Formula; Symmetry; System; measured; Functional; Result
MgAgInGa; Cm; -; -; GGA-PBEsol; "ν_VRH 0.350; aggregate compressional wave velocity VP 3.651 km/s; polycrystalline shear wave velocity 1.752 km/s; Debye temperature (elastic) 214.1 K"
Zr₂TiNbN₄ (zirconium titanium niobium nitride); P3m1, no. 156; -; -; PBEsol+DMFT; "largest paramagnetic-state d-shell local moment at long times 0.138 μB; maximum short-time (τ = 0) d-shell moment 1.578 μB; quasiparticle mass enhancement 1/Z 1.093"
intermetallic ZrRuAl₂; F4̄3m, no. 216; -; -; r²SCAN; K0 160 GPa
BaSn2; P63/mmc; -; BaSn2 (P-3m1): volume 34.65 Å³/atom (293 K, diffraction); HSE; V/N 35.9 Å^3/atom
LiLa₂AuO₂S₂; P4̄m2, no. 115; -; -; HISS+SOC; computed minimum direct band gap 2.750 eV
intermetallic Nb₂MnRu; Fm3̄m, no. 225; -; -; PET-OMat-S (machine-learned potential); V/N 15.4 Å^3/atom
Al₂S₂Se; I4₁md, no. 109; -; -; r²SCAN; me* 0.40 m_e
intermetallic Ti₂Rh₂Co₃Ni; Fmmm, no. 69; +2.4% axial strain in the [001] direction; -; r²SCAN; "DOS within ~0.2 eV of EF 0.921 states/eV per atom; E(ε) − E(0) 5.046 meV atom⁻¹; tension-positive uniaxial stress 5.614 GPa"
PdFeOTe; P4/nmm, no. 129; -1% axial strain in the [110] direction; -; MACE-MPA-0 (machine-learned potential); "E(ε) − E(0) 1.059 meV atom⁻¹; tension-positive uniaxial stress -1.947 GPa"
GeCu₂O₄; Fddd, no. 70; (110) in-plane biaxial strain of +1%; -; HSE; "cell parameter a 5.568 Å; lattice parameter c 10.02 Å; ρ 5.643 g/cm³; mean nearest-neighbor separation 1.815 Å; shortest Cu nearest-neighbour distance 1.931 Å; d_max from Cu to its first coordination shell 1.951 Å"
PbSiTeO₆; P312, no. 149; -; -; r²SCAN; "ρ 6.471 g/cm³; mean nearest-neighbor separation 1.901 Å; cell parameter a 4.971 Å; lattice parameter c 5.502 Å; mean bond length between the Si site and its 6 nearest neighbours 1.802 Å"
K₂Li₄BiSb (potassium lithium bismuth antimonide); Pmm2, no. 25; -2.25% axial strain in the [001] direction; -; MACE-MPA-0 (machine-learned potential); "E(ε) − E(0) 0.629 meV atom⁻¹; tension-positive uniaxial stress -0.316 GPa"